Simulation summary

LAK run on TiCuB (R3m) (remark: doubtful: it includes the strain energy of another functional's geometry) finished: heat of formation = -0.43 eV per atom
HSE06 hybrid DFT run on As2BaGeSr (P21, monoclinic), (001)-plane biaxial strain: +0.75% finished: computed min. direct gap = 1.278 eV
PET-OMat-S (machine-learned potential) run on C4HfSi2Ta (P3m1, trigonal) finished: G_Hill = 66.10 GPa, E_VRH = 176.5 GPa, c11 = 311.8 GPa, c12 = 100.7 GPa, c13 = 106.5 GPa, c33 = 360.2 GPa
DFT (PBEsol) run on vanadium monotelluride (Cmcm, orthorhombic) finished: lattice parameter along the a axis = 4.191 angstrom, lattice constant b = 7.188 angstrom, c-axis length = 5.484 angstrom, D_calc = 7.179 g/cm³, mean nearest-neighbour distance = 2.756 angstrom, minimum first-shell coordination distance d_min of V = 2.742 angstrom
MS-PBEl run on S6SnTiV (P-31c, trigonal) finished: computed Eg = 0.00 eV
HSE06 hybrid DFT run on Bi3Cu2Ge2P (C2, monoclinic), with the lattice vectors of Cu2Sn2PBi3 finished: computed Eg = 0.00 eV
DFT (PBEsol) run on BeCd2SeTe2 (Imm2, orthorhombic), with the lattice vectors of BeZn2SeTe2 (remark: doubtful) finished: hole conductivity effective mass (directional harmonic mean) = 0.244 mₑ
HSE06 hybrid DFT run on Hg2Mg3Se5 (I-4m2, tetragonal), (001)-plane biaxial strain: -0.75% finished: computed Eg = 1.43 eV
DFT (PBEsol) run on Ca3Au2AgTl3 (P-62m), -1.5% biaxial strain in the (0001) plane (remark: doubtful) finished: electronic DOS in a window of about ±0.2 eV centered on the Fermi energy = 0.562 states/eV per atom, E_strain = 3.366 meV atom⁻¹
DFT (PBEsol) run on BaPd2Si (Pmmn, orthorhombic) finished: electronic DOS in a window of about ±0.2 eV centered on the Fermi energy = 0.414 states/eV per atom
PET-OMat-S (machine-learned potential) run on GeScSi (Cmcm, orthorhombic) finished: heat of formation = -0.43 eV per atom
r2SCAN meta-GGA run on NaSrSnBiO6 (F-43m) finished: D_calc = 6.457 g/cm³, mean nearest-neighbour distance = 2.207 angstrom, lattice parameter along the a axis = 8.191 angstrom, mean distance d_avg of the 6 nearest atoms from the Sn site = 2.031 angstrom
DFT (PBEsol) run on Ba5BiO2P (Cm, monoclinic) finished: volume = 31.7 Å³ per atom
HSE06 hybrid DFT run on AsMg2N3 (Cmc21, orthorhombic), [100]–[001] shear strain: +1.12% finished: mean nearest-neighbour distance = 1.872 angstrom, minimum first-shell coordination distance d_min of As = 1.755 angstrom, maximum distance from As to its first-shell neighbors = 1.851 angstrom
PET-OMat-S (machine-learned potential) run on MnPt9Au2 (P4/mmm) finished: volume = 15.8 Å³ per atom
DFT-LDA run on Sc8ZrP6 (R-3), at 1.5 GPa finished: electronic DOS in a window of about ±0.4 eV centered on the Fermi energy = 0.519 states/eV per atom
HSE03 run on Li3MgW2Pd18 (I4mm) finished: electronic DOS in a window of about ±0.4 eV centered on the Fermi energy = 0.591 states/eV per atom
r2SCAN+D3(BJ) run on C2H4N2S2 (P21/c, monoclinic), pressurized to 3 GPa (remark: doubtful) finished: hole conductivity effective mass (directional harmonic mean) = 2.398 mₑ
WC run on Ni3AgSn2Sb (Cm), at 4 GPa finished: electronic DOS in a window of about ±0.2 eV centered on the Fermi energy = 0.461 states/eV per atom
PET-MAD-S 1.6+D3(BJ) (machine-learned potential) run on Ga5H9 (I4mm, tetragonal), pressurized to 2 GPa finished: volume = 14.4 Å³ per atom
DFT (PBEsol) run on InLaNi4 (Cmmm, orthorhombic) finished: volume = 15.5 Å³ per atom
AM05 run on C8CoFeLa6 (P-1, triclinic) finished: computed Eg = 0.00 eV
SCAN+rVV10 run on Al4GaInSe6 (Cm, monoclinic), [010]–[001] shear strain: +1.12% (remark: doubtful) finished: electron effective mass m* = 0.34 mₑ
DFT (PBEsol) run on Al2As6GaIn3 (Cm, monoclinic) (remark: without LO-TO splitting) finished: maximum zone-center phonon frequency (no LO-TO splitting) = 351 cm-1
BLYP run on Rh4CuAl5 (P4/mmm), -1.2% biaxial strain in the (001) plane finished: E_strain = 3.573 meV atom⁻¹, mean in-plane stress σ∥ (positive = tensile) = -3.394 GPa
rVV10 run on carbon dioxide (P42/mnm, tetragonal), initialized in the P41212 phase finished: incompressibility = 10 GPa; vs lab value: CO2 (Pa-3): bulk modulus = 8 GPa (from measured speeds of sound)
r2SCAN meta-GGA run on FeTe6Ti3 (R-3, rhombohedral) finished: electronic DOS in a window of about ±0.2 eV centered on the Fermi energy = 0.646 states/eV per atom
r2SCAN meta-GGA run on Ga9Mn3Y (C2/m, monoclinic), +3% [001] uniaxial strain (remark: doubtful) finished: E_strain = 4.229 meV atom⁻¹, uniaxial stress (tension positive) = 2.640 GPa
r2SCAN meta-GGA run on GaSb2Se (C2/m), started as P-1 (remark: doubtful: it relaxed to a cell whose proportions differ from the given one's by over 8%) finished: heat of formation = -0.26 eV per atom
TASK run on BaMnO6Os (P312, trigonal) finished: total magnetic moment per atom = 0.56 μB per atom
SevenNet-l3i5 (machine-learned potential) run on Au4BaSi4Sr3 (C2/m, monoclinic) finished: incompressibility = 60 GPa
r2SCAN meta-GGA run on CrPtPdNi (P2/m) (remark: not the ground state) finished: electronic DOS in a window of about ±0.2 eV centered on the Fermi energy = 1.117 states/eV per atom, average Fermi velocity = 3.348 10⁵ m/s, spin polarization near the Fermi level = 24.00 %, largest single-site spin moment (m_max) = 3.458 Bohr magnetons